Calculated properties

## TaNbRu4Ni2 (I4/mmm, #139)
HISS results
atomic volume: 13.4 Å³ per atom

## Zn3Y6Al2In (Immm, #71)
r2SCAN results
atomic volume: 23.7 Å³ per atom

## Ni2Ga2Si (P-3m1)
HSE06 results
atomic volume: 13.0 Å³ per atom

## SrMgS2O8 (P-3m1, #164)
MACE-MPA-0 (machine-learned potential) results
atomic volume: 13.8 Å³ per atom

## dehydroxylated pyrophyllite (Al2Si4O11) (P-1, #2)
SevenNet-l3i5+D3(BJ) (machine-learned potential) results
atomic volume: 13.1 Å³ per atom
experiment: volume = 13.06 Å³/atom (diffraction)

## Be2CdS2Se (Cmc21)
MS-PBEl results
atomic volume: 18.5 Å³ per atom

## Li2CoSnS4 (I-42m, #121)
PET-OMat-S (machine-learned potential) results
atomic volume: 21.0 Å³ per atom
experiment: Li2CoSnS4 (Pc): volume = 21.15 Å³/atom (296 K, diffraction)

## BSb (P6_3mc, #186)
r2SCAN results
atomic volume: 18.0 Å³ per atom

## Si3GeTe4I4 (P1), -2.25% biaxial strain in the (010) plane
r2SCAN+D3(BJ) results
atomic volume: 34.6 Å³ per atom

## CaLa2Co2 (P2/m, #10)
MACE-MPA-0 (machine-learned potential) results
remark: doubtful: it relaxed to a cell whose proportions differ from the given one's by over 8%
atomic volume: 26.9 Å³ per atom

## Y3Sc2GaN6 (Cmmm, #65)
PBEsol results
atomic volume: 12.7 Å³ per atom

## ZrPtGa (P6_3/mmc, #194)
SOGGA results
atomic volume: 16.6 Å³ per atom